Computed values

- Ta5Mn4Ni [P4/mmm], (001) in-plane biaxial strain of +2%: HSE06 average volume per atom 14.5 Å^3/atom
- MgZrPd2 [Cmmm], (100) in-plane biaxial strain of +4.5%: PBEsol average volume per atom 17.5 Å^3/atom
- CF3I [Cmce], pressure: 1.5 GPa: rVV10 average volume per atom 17.7 Å^3/atom
- MoNbGe2 [P-6m2], pressure: 5 GPa: PBEsol average volume per atom 16.6 Å^3/atom
- V2Pt6B [Fm-3m]: MACE-MPA-0 (machine-learned potential) average volume per atom 14.7 Å^3/atom
- B19 VPt [Pmma], pressure: 10 GPa: PET-OMAD-S (machine-learned potential) average volume per atom 13.3 Å^3/atom [measured: VPt (P4/mmm) at ambient pressure: volume 14.08 Å³/atom (diffraction)]
- La2P [I4/mmm], -0.75% biaxial strain in the (001) plane: LDA average volume per atom 26.0 Å^3/atom
- MgCd3Zn2S6 [P3m1], (11-20) in-plane biaxial strain of -3%: r2SCAN average volume per atom 22.4 Å^3/atom